Simulation summary

La2LuYTi4O10S4 in Amm2
functional: r2SCAN meta-GGA
formation energy: -3.17 eV/atom

N3 Ti1 V5 in #8
functional: r2SCAN meta-GGA
formation energy: -1.16 eV/atom

Lu1 Ru1 Si3 in #65
functional: r2SCAN meta-GGA
formation energy: -0.48 eV/atom

Ir2 Os1 P4 Pt1 Te4 in #1
functional: HSE06 hybrid DFT
formation energy: -0.59 eV/atom

Cd1 Cs2 Se4 Si1 in #15
functional: r²SCAN+rVV10
formation energy: -1.07 eV/atom

RuO4 in P-43n
functional: HSE06+D3
formation energy: -0.38 eV/atom
experiment: RuO4 (phase not stated): formation enthalpy -239.3 kJ/mol, or -0.496 eV/atom

B4 C1 Ti3 in #166
functional: r2SCAN meta-GGA
formation energy: -1.07 eV/atom

N4 Sc2 Te1 in #227
functional: r2SCAN meta-GGA
formation energy: -0.73 eV/atom

Ba1 Te3 Tl4 in #130
functional: r²SCAN+rVV10
formation energy: -0.78 eV/atom

Al2 Bi1 Sb2 in #156
functional: r2SCAN meta-GGA
formation energy: -0.20 eV/atom

Ra8Hg4Sn3Bi in Pmm2
functional: r2SCAN meta-GGA
formation energy: -0.63 eV/atom

Be5 Cd1 Se6 in #4
functional: HSE06 hybrid DFT
formation energy: -0.86 eV/atom

Ba3 O6 Sc2 in #139
functional: r2SCAN meta-GGA
formation energy: -3.33 eV/atom

Ag1 Al4 In1 Te8 in #5
functional: r²SCAN+rVV10
formation energy: -0.48 eV/atom

As2 Se1 Te2 in #12
functional: r²SCAN+D4
formation energy: -0.05 eV/atom

Mg2Ni3O8 in C2/m
functional: r²SCAN+U
formation energy: -1.46 eV/atom

beta-InSe
functional: r²SCAN+rVV10
formation energy: -0.65 eV/atom
experiment: InSe (R3m): formation enthalpy -118 kJ/mol (powder, 298 K, standard enthalpy from Barin's thermochemical tables)

Al2 Au2 Ba3 O5 in #199
functional: r2SCAN meta-GGA
formation energy: -2.54 eV/atom

B3 Be1 Th1 in #127
functional: DFT (PBEsol)
formation energy: -0.45 eV/atom

Al1 Sc2 Tc1 in #225
functional: r²SCAN+rVV10
formation energy: -0.39 eV/atom

F2 Y1 in #139
functional: r2SCAN meta-GGA
formation energy: -3.63 eV/atom

B8 Sc3 V1 in #191
functional: r2SCAN meta-GGA
formation energy: -0.88 eV/atom

hexagonal diamond Si in #194
functional: r2SCAN meta-GGA
formation energy: 0.01 eV/atom

Cu1 O8 Ta3 in #14
functional: r²SCANh
formation energy: -2.75 eV/atom

NiO2 in Pbcn
functional: r2SCAN meta-GGA
formation energy: -0.78 eV/atom

CuNOF4 in I4cm
functional: r²SCAN+rVV10
formation energy: -1.15 eV/atom

Be1 Te2 Zn1 in #115
functional: r2SCAN meta-GGA
formation energy: -0.50 eV/atom

Ac1 O3 Ti1 in #62
functional: r2SCAN meta-GGA
formation energy: -3.52 eV/atom

Ni5 O8 in #186
functional: r²SCAN+U
formation energy: -0.85 eV/atom

Hf1 K1 Sb1 in #129
functional: r2SCAN meta-GGA
formation energy: -0.43 eV/atom

Sn2 Te3 in #166
functional: rev-vdW-DF2
formation energy: -0.21 eV/atom

Ni4CuBe8 in R-3m
functional: r2SCAN meta-GGA
formation energy: -0.30 eV/atom